Calculated properties

Task: estimate the LDA result for Nb2Cu (P6_3/mmc, hexagonal) (at 10 GPa).
Answer: average volume per atom 15 Å3/atom

Measurements on unstrained MoGe2 (Pnma) find a volume of 15.65 Å³/atom (diffraction).
Task: estimate the SG4 result for tetragonal MoGe2 (+1.2% biaxial strain in the (100) plane).
Answer: average volume per atom 15 Å3/atom

Task: estimate the r2SCAN+rVV10 result for CrS2 (R3m, rhombohedral).
Answer: average volume per atom 16 Å3/atom

Task: estimate the PET-OMat-S (machine-learned potential) result for Ti5Se4 (I4/m) (at 2.5 GPa).
Answer: average volume per atom 18 Å3/atom